PBEsol gives monoclinic zirconium iron silicide (Zr₂FeSi₂) in C2/m an average volume per atom of 15.7 Å3/atom.

PBEsol gives cubic BaBiO₆SnSr in F4̄3m an average volume per atom of 15.1 Å3/atom.

r2SCAN gives hexagonal Ti-Mo-Co compound TiMoCo₆ in P6̄m2 (-3% (0001) biaxial strain) an average volume per atom of 10.7 Å3/atom.

rev-vdW-DF2 predicts that monoclinic ordered Sn₀.₅Ge₀.₅P₂Te₄ in C2/m has an average volume per atom of 26.7 Å3/atom.

r2SCAN gives monoclinic S₅Se₂Sn₇ in C2/m an average volume per atom of 25.3 Å3/atom.

HSE06 predicts that Al2SnSe in I-42d (at 4 GPa) has an average volume per atom of 25.1 Å3/atom.

rev-vdW-DF2 gives trigonal O₆Se₂Zr in P3̄m1 (-3% (0001) biaxial strain) an average volume per atom of 15.8 Å3/atom.

MACE-MPA-0 (machine-learned potential) gives orthorhombic Zr-Mn-Cu compound Zr₂MnCu in Immm (+3% (001) biaxial strain) an average volume per atom of 17.7 Å3/atom.

EAM (force field) gives Fe6PtNi in Fm-3m (+0.75% biaxial strain in the (110) plane) an average volume per atom of 11.7 Å3/atom.

HSE06 gives hexagonal Ba-Au compound BaAu₅ in P6/mmm an average volume per atom of 23.5 Å3/atom. When it is measured, the volume is 21.23 Å³/atom (diffraction).

PBEsol predicts that MgCd2Sn2Se5 in R-3m (R-3m order with 40% unlike pairs) has an average volume per atom of 23.5 Å3/atom.

PBEsol predicts that orthorhombic Ni-Cu-Ga compound Ni₃Cu₂Ga in Cmmm (uniaxial strain ε = +2% along [001]) has an average volume per atom of 11.1 Å3/atom.

PBEsol predicts that RuNiPd4 in Amm2 has an average volume per atom of 13.8 Å3/atom.

MACE-MPA-0 (machine-learned potential) predicts that Ti2Pt2InSb in I-42d (+2.4% biaxial strain in the (001) plane) has an average volume per atom of 20.6 Å3/atom.

r2SCAN+rVV10 predicts that orthorhombic ClCoFeP in Pmm2 has an average volume per atom of 16.0 Å3/atom.

PET-OMat-S+D3(BJ) (machine-learned potential) gives tetragonal calcium tin sulfide (CaSnS₂) in P4/mmm an average volume per atom of 23.4 Å3/atom.